Task: estimate the GGA-PBEsol result for a PtNi<sub>3</sub>(100) slab in I4/mmm (9.0 Å thick film).
Answer: surface energy 2.54 J/m2

Task: estimate the r²SCAN result for neutral V<sub>Al</sub> (next to 11 Al and 1 Pt) in PtAl<sub>8</sub> in I4/mmm (cell size N<sub>atoms</sub> = 27).
Answer: density of states within about 0.4 eV of the Fermi level 0.385 states/eV per atom

Q: What does vdW-DF2 give for ZrTiSe4 in P2/m?
A: The density of states within about 0.4 eV of the Fermi level is 0.312 states/eV per atom.

Q: What does r²SCAN give for neutral V<sub>Ba</sub> in Ba<sub>2</sub>Ir<sub>3</sub>O<sub>8</sub> in C2/m (cell size N<sub>atoms</sub> = 26) (remark: doubtful: the average over energy may be far from the value at the Fermi level itself, and can even change the other way)?
A: The density of states within about 0.4 eV of the Fermi level is 0.455 states/eV per atom.

Task: estimate the rev-vdW-DF2 result for CrSb3Se4S4 in C2/m.
Answer: density of states within about 0.4 eV of the Fermi level 0.323 states/eV per atom, spin polarisation near the Fermi level -2.51 %, largest spin moment on one atom 2.205 μB and energy of mixing from CrSb3S8 and CrSb3Se8 in the R-3m structure 1.721 meV/atom

Task: estimate the HSE result for In substituting for Ga in CuGaO2 in Pna21 (6.25% In) (remark: doubtful: the cell isn't fully relaxed).
Answer: calculated widest gap near the Fermi level 1.008 eV and calculated gap between filled and empty levels 1.008 eV
In experiments on undoped CuGaO2 (Pna21), the band gap is 1.47 eV (powder, diffuse reflectance absorption edge).

Task: estimate the GGA-PBEsol result for ZrTa2Ir2Ga2 in R-3m.
Answer: lowest optical phonon at the zone centre (negative if imaginary) 86.52 cm⁻¹

Q: What does AM05 give for the (11-20) surface of KCaSbI6 in P312 (15.7 Å film)?
A: The ionization energy is 5.97 eV.